Simulation summary

crystal	symmetry	system	theory	remark	result	observed
trigonal Pb2GeSn	P3m1	(0001) biaxial strain, ε = -2.4%	r2SCAN	-	cell length a 4.504 Å; unit cell dimension c 15.49 Å; D_calc 7.391 g/cm^3; average nearest-neighbour interatomic distance 2.774 Å; shortest Sn–X distance (X in the first shell) 2.796 Å; maximum first-shell bond length around tin 2.858 Å	-
monoclinic RbClF2	C2/m	-	PBEsol	doubtful	cell length a 8.024 Å; unit cell dimension c 5.574 Å	-
ReSTe	F-43m	-	r2SCAN	-	cell length a 10.13 Å; D_calc 8.827 g/cm^3; average nearest-neighbour interatomic distance 2.494 Å; average distance from Te to its 3 nearest neighbors 2.820 Å	a = 10.044 Å (296 K, diffraction)
CaF2-type platinum dialuminide	-	uniaxial [111] strain of +1.2%	r2SCAN	-	cell length a 5.913 Å; D_calc 8.004 g/cm^3; average nearest-neighbour interatomic distance 2.557 Å; shortest Al–X distance (X in the first shell) 2.557 Å; maximum first-shell bond length around aluminum 2.571 Å; mean ε_trans -0.396 %	unstrained PtAl2 (Fm-3m): density 7.963 g/cm³ (X-ray); unstrained PtAl2 (cubic, Fm-3m): a = 5.922 Å
monoclinic SiSn	Cm	-	r2SCAN	-	cell length a 14.04 Å; length of lattice vector b 4.211 Å; unit cell dimension c 6.021 Å; D_calc 4.533 g/cm^3; average nearest-neighbour interatomic distance 2.493 Å; conventional unit cell angle β 115.0 deg	-
orthorhombic Y2PtGa	Amm2	-	r2SCAN	-	cell length a 4.395 Å; length of lattice vector b 3.807 Å; unit cell dimension c 10.91 Å; D_calc 8.049 g/cm^3; average nearest-neighbour interatomic distance 2.876 Å; average distance from Ga to its 2 nearest neighbors 2.762 Å	-
orthorhombic HgBe3S2Se2	Pmm2	(001) biaxial strain, ε = +1.6%	r2SCAN	-	cell length a 3.705 Å; length of lattice vector b 3.739 Å; unit cell dimension c 10.75 Å; D_calc 5.015 g/cm^3; average nearest-neighbour interatomic distance 2.235 Å; shortest Se–X distance (X in the first shell) 2.237 Å	-
tetragonal HfZrGe2O8	I-4m2	-	r2SCAN	-	cell length a 6.692 Å; unit cell dimension c 6.267 Å; D_calc 6.426 g/cm^3; average nearest-neighbour interatomic distance 1.806 Å; average distance from Ge to its 4 nearest neighbors 1.742 Å	-
tetragonal LaSc2Zn	P4mm	-	PBEsol	-	cell length a 3.405 Å; unit cell dimension c 8.281 Å; D_calc 5.088 g/cm^3; average nearest-neighbour interatomic distance 3.010 Å	-
monoclinic MgPbSn4Se6	P2/m	-	r2SCAN	-	cell length a 7.374 Å; length of lattice vector b 4.224 Å; unit cell dimension c 10.30 Å; D_calc 6.106 g/cm^3; average nearest-neighbour interatomic distance 2.898 Å; conventional unit cell angle β 90.39 deg	-
monoclinic Pb7Sn3	C2/m	-	PBEsol	-	cell length a 17.41 Å; length of lattice vector b 4.945 Å; unit cell dimension c 6.890 Å; D_calc 10.34 g/cm^3; average nearest-neighbour interatomic distance 3.386 Å; conventional unit cell angle β 102.0 deg	-
orthorhombic K2ZnSe2	Immm	-	HSE06	-	cell length a 3.830 Å; length of lattice vector b 7.764 Å; unit cell dimension c 9.683 Å; D_calc 3.478 g/cm^3; average nearest-neighbour interatomic distance 2.903 Å; average distance from Zn to its 4 nearest neighbors 2.579 Å	-